Calculated properties

GaCuO₂ (space group No. 12)
functional: GGA-PBEsol
remark: doubtful: it relaxed to a cell whose proportions differ from the given one's by over 8%
K_0: 167 GPa
experiment: GaCuO2 (delafossite, R-3m): bulk modulus = 202 GPa (powder)

CoPt₄ (space group No. 87)
functional: HSEsol
DOS within ~0.4 eV of E_F: 0.461 states/eV per atom
spin polarisation in the vicinity of the Fermi level: -31.77 %
maximum atom-resolved spin moment: 2.464 μ_B

LaYCu2Se4 (space group P-3m1)
functional: GGA-PBEsol
remark: doubtful: two programs disagree under PBEsol
linear birefringence (e-ray index minus o-ray index): 0.206

ordered Ba₀.₅Sr₀.₅PdAl₂ (space group No. 38)
functional: BEEF-vdW
formation energy: -0.6 eV/atom